| Crystal | Symmetry | Case | experimental value | Theory | Remark | net magnetic moment μ [Bohr magnetons per atom] |
|---|---|---|---|---|---|---|
| RuCoSnAl | P4mm | -2% biaxial strain in the (001) plane | - | GGA-PBEsol | - | 0.06 |
| sodium vanadium sulfide NaVS2 | C2/m, #12 | +4.5% equibiaxial strain in (001) | - | GGA-PBE | - | 0.00 |
| VTi2S2Se4 | P3m1, #156 | uniaxial strain ε = +0.75% along [1-100] | - | PBE+D3(BJ) | - | 0.11 |
| LaMnGa2 | P4/mmm | - | - | GGA-PBE | - | 0.77 |
| titanium manganese indium phosphide Ti3Mn3InP | Amm2, #38 | with the lattice vectors of Ti3Mn3InAs | - | GGA-PBEsol | doubtful | 0.61 |
| iron manganese oxide FeMn3O7 | R-3, #148 | - | - | r²SCAN | - | 0.45 |
| ErGa2 intermetallic | P6/mmm, #191 | +0.5% equibiaxial strain in (10-10) | - | SCAN | - | 0.97 |
| Sr8VGe2O14 | C2 | - | - | r²SCAN | - | 0.04 |
| Co2BaSbAsO8 | R3, #146 | - | - | GGA-PBE | - | 0.46 |
| hexagonal FeGe | P6/mmm, #191 | - | FeGe (cubic B20, P213): saturation moment per atom 0.5 μB | GGA-PBE | - | 0.67 |
| tungsten titanium vanadium oxide WTi2VO8 | C2/m, #12 | - | - | PW91 | - | 0.22 |
| MnFe2Pt intermetallic | Pmm2, #25 | - | - | r²SCAN | - | 2.50 |
| rutile VO2 | P42/mnm, #136 | - | - | PW91 | - | 0.33 |
| copper fluoride CuF2 | Pbca, #61 | uniaxial strain ε = +0.5% along [100] | - | r2SCAN+rVV10 | - | 0.00 |
| lithium manganese sulfide LiMnS2 | R-3m, #166 | -2.25% equibiaxial strain in (10-10) | - | GGA-PBEsol | not the ground state | 0.99 |
| Gd2Ni14Sn3 intermetallic | R3m, #160 | - | - | PBE+U | - | 0.73 |
| magnesium zirconium chromium oxide Mg5ZrCr4O15 | Pmm2, #25 | - | - | r²SCAN | - | 0.00 |
| zinc nickel oxide Zn2NiO3 | P-3m1, #164 | (0001)-plane biaxial strain: -3%, cell clamped out of plane | - | GGA-PBE | - | 0.00 |
| layered MnLi2O3 | - | +3% equibiaxial strain in (001) | - | vdW-DF | - | 0.00 |
| Mn5SbO12 | C2/m | +1.2% biaxial strain in the (001) plane | - | LDA+U | - | 0.89 |
| MgLaTiO4 | I4mm | - | - | TPSS | - | 0.14 |
| RuPtPdNi intermetallic | Pmmm, #47 | with the lattice vectors of FePtPdNi | - | vdW-DF-cx | - | 0.00 |
| ruthenium nickel germanide RuNi2Ge | Fm-3m, #225 | with the lattice vectors of RuNi2Cd | - | GGA-PBE | - | 0.36 |
| Rb2FeZnF6 | R3m | - | - | PBE+U | - | 0.40 |
| Heusler Ni2MnSn | Fm-3m | -2.25% biaxial strain in the (111) plane, other dimensions held | unstrained Ni2MnSn (L21, Fm-3m): saturation moment per atom 1.01 μB | GGA-PBE | - | 1.00 |
| strontium cadmium osmium oxide Sr2CdOsO6 | Fm-3m, #225 | - | - | AM05 | - | 0.20 |
| niobium vanadium nitride Nb3V2N5 | I4/mmm, #139 | - | - | GGA-PBEsol | - | 0.15 |
| ilmenite-type TiNiO3 | - | -1.2% equibiaxial strain in (0001) | unstrained TiNiO3 (R-3): saturation moment per atom 0.446 μB (in a saturating field, 1.5 K, pulsed-field magnetisation) | GGA-PBE | - | 0.40 |
| FeNi3 intermetallic | Pmmm, #47 | - | Fe0.25Ni0.75 (Pm-3m): saturation moment per atom 1.22 μB (single crystal, 300 K, atomically ordered, volume magnetization) | DFT-LDA | - | 1.05 |
| dhcp Co | P63/mmc | - | Co (phase not stated): saturation moment per atom 1.72 μB (saturation, low temperature) | GGA-PBE | - | 1.64 |
| LaNi4B4 | P42/n | - | - | GGA-PBE | - | 0.00 |
| VSnS4 | P2/m | -3% biaxial strain in the (100) plane | - | PBE+D3(BJ) | - | 0.12 |